compound & symmetry & system & functional & remark & result & experiment \\
\hline
Ge$_2$PbSe$_3$ & P$\bar{3}$m1, No. 164 & +1.6% biaxial strain parallel to (0001) & MACE-MPA-0 (machine-learned potential) & - & elastic strain energy 2.516 meV atom⁻¹; average in-plane stress (σ$_{xx}$ + σ$_{yy}$)/2 (tensile > 0) 1.002 GPa & - \\
hollandite-type O$_8$RbRu$_4$ & - & - & PBEsol & - & cell parameter a 9.867 Å; c 3.145 Å; D$_{calc}$ 6.701 g/cc; mean nearest-neighbour (NN) spacing 2.025 Å; shortest Ru–neighbor distance in the first coordination shell 1.918 Å; distance from ruthenium to the furthest atom in its first coordination sphere 2.037 Å & - \\
Pb$_2$SeTe & P2/m, No. 10 & P4/mmm site ordering & MACE-MPA-0 (machine-learned potential) & - & ΔE relative to the Pm configuration 25.07 meV atom⁻¹ & - \\
scandium aluminate & P3m1, No. 156 & 10 GPa & MS2 & - & computed min. direct gap 4.452 eV & - \\
Al$_3$CuNiPt & P4mm, No. 99 & - & WC & - & computed band-gap energy 0.00 eV & - \\
Ge$_2$PdRu & P2$_1$, No. 4 & - & LDA & - & volume per atom 14.3 Å³/atom & - \\
SiGe3O8 & C2 & +2% uniaxial strain along [100] & PBEsol & - & cell parameter a 7.208 Å; b-axis lattice constant 7.029 Å; c 7.074 Å; D$_{calc}$ 3.465 g/cc; mean nearest-neighbour (NN) spacing 1.700 Å; shortest O–neighbor distance in the first coordination shell 1.628 Å & - \\
w-boron nitride & - & - & PBEsol & - & G$_{VRH}$ 389.3 GPa; polycrystalline Young's modulus (Hill) 873.2 GPa; elastic stiffness c11 949.1 GPa; elastic stiffness c12 138.8 GPa; elastic stiffness c13 59.76 GPa & BN (cubic, F-43m): shear modulus 409 GPa; BN (phase not stated): Young's modulus 33.9 GPa (ceramic, 296 K, hot-pressed, perpendicular orientation) \\
Ga2NAs & P3m1 & at 2 GPa & optB88-vdW & - & N(E) within ~0.4 eV of E$_F$ 0.282 states/eV per atom & - \\
Hg$_2$O$_9$V$_2$Zn$_2$ & P$\bar{3}$c1, No. 165 & - & PBE+U & - & net spin moment 0.00 μ_B/atom & - \\
WMoSe4 & P-6m2 & - & rev-vdW-DF2 & - & elastic stiffness c33 50.03 GPa; elastic stiffness c44 16.97 GPa; polycrystalline Poisson's ratio ν (Hill average) 0.207 & - \\
GaIn$_2$N$_4$Sc & Cm, No. 8 & 7.5 GPa & HSE06 & - & computed min. direct gap 2.323 eV & - \\
Ni$_3$Pt$_3$Sn$_2$ & P$\bar{4}$m2, No. 115 & [110] axis strained uniaxially by -2.4% & vdW-DF-cx & doubtful & N(E) within ~0.2 eV of E$_F$ 0.388 states/eV per atom & - \\
Al$_2$GaIn$_2$P$_5$ & C2, No. 5 & in the In$_2$Al$_2$GaAs$_5$ lattice & HSE06@PBE & - & computed min. direct gap 1.795 eV & - \\
C$_3$Si$_2$Ta$_3$W$_2$ & R3m, No. 160 & - & PET-OMAD-S (machine-learned potential) & without LO-TO splitting & highest optical phonon frequency at Γ 688 cm⁻¹ & - \\
La4Zr3O12 & R-3 & - & PBEsol & - & volume per atom 13.5 Å³/atom & - \\
hexagonal zinc telluride & P6$_3$mc, No. 186 & under uniaxial strain of -3% in the [0001] direction, other dimensions fixed & HSE06@PBE & - & computed band-gap energy 2.10 eV & ZnTe (P63mc): band gap 2.3 eV (nanostructure, micro-photoluminescence of single nanowires at room temperature) \\
AlAsInP & Pmm2, No. 25 & +3% shear, axes [100] and [001] & rSCAN & - & hole effective mass (harmonic mean over directions) 0.233 m_0; elastic strain energy 3.470 meV atom⁻¹; σ$_{shear}$ 1.538 GPa & - \\
manganese nickel nitride & P4/mmm, No. 123 & [110] axis strained uniaxially by +1% & r2SCAN & - & N(E) within ~0.2 eV of E$_F$ 0.746 states/eV per atom; spin polarization P close to the Fermi level -6.04 %; largest atomic spin magnetic moment 3.784 Bohr magnetons & - \\
8H-zinc sulfide & P6$_3$mc, No. 186 & -1.6% biaxial strain parallel to (0001) & PBE & - & electron effective mass 0.17 m_0 & unstrained ZnS (F-43m): electron mass 0.2 m_e (infrared cyclotron resonance in pulsed fields) \\
CdHgSSe & P3m1 & +1.6% uniaxial strain along [0001] & Stillinger-Weber (force field) & without LO-TO splitting & highest optical phonon frequency at Γ 341 cm⁻¹ & - \\
CuPt-ordered GaInSb$_2$ & - & +0.75% biaxial strain parallel to (0001) & PET-OMat-S (machine-learned potential) & - & volume per atom 33.7 Å³/atom & - \\
cesium germanium chloride & Pm$\bar{3}$m, No. 221 & in the CsGeBr$_3$ lattice & PBEsol & - & elastic stiffness c44 9.68 GPa; polycrystalline Poisson's ratio ν (Hill average) 0.212; longitudinal wave velocity of the polycrystalline aggregate 3.072 km/s; transverse elastic wave velocity in the polycrystal 1.857 km/s; θ$_D$ from elastic constants 191.3 K & - \\
AlGa$_3$P$_4$ & Pmm2, No. 25 & under uniaxial strain of -3% in the [001] direction, other dimensions fixed & PBE+D3(BJ) & - & hole effective mass (harmonic mean over directions) 0.263 m_0; elastic strain energy 7.906 meV atom⁻¹; stress along the uniaxial loading direction (positive for tension) -4.060 GPa & - \\
Hf2Ta3C5 & R-3m & +1% uniaxial strain along [1-100] & PET-OMat-S (machine-learned potential) & - & volume per atom 11.8 Å³/atom & - \\
O$_8$Si$_3$Sn & Cmmm, No. 65 & -1% biaxial strain parallel to (001) & LDA & - & computed min. direct gap 2.981 eV & - \\
Ni$_3$PtSi$_4$ & R3, No. 146 & -3% biaxial strain parallel to (0001) & PET-OMat-S (machine-learned potential) & - & elastic strain energy 12.48 meV atom⁻¹; average in-plane stress (σ$_{xx}$ + σ$_{yy}$)/2 (tensile > 0) -5.208 GPa & - \\
GeO$_4$Si & P6$_3$mc, No. 186 & 10 GPa & PBEsol & - & ΔV/V -6.217 % & - \\
AuBiSeTe & P3m1, No. 156 & 2 GPa & PBE & - & N(E) within ~0.2 eV of E$_F$ 0.240 states/eV per atom; average v$_F$ 3.416 10⁵ m/s & - \\
Cd$_4$SSe$_2$Te & P3m1, No. 156 & - & HSE06 & - & computed min. direct gap 0.774 eV & - \\
germanium selenide & - & free-standing 2D crystal, in-plane strain: +3%, biaxial & PBEsol & - & lowest zone-center optical phonon frequency (negative if imaginary) 70.18 cm⁻¹ & - \\
Ag2CuHgAs2S6 & P1 & - & PET-OMat-S (machine-learned potential) & - & volume per atom 22.4 Å³/atom & - \\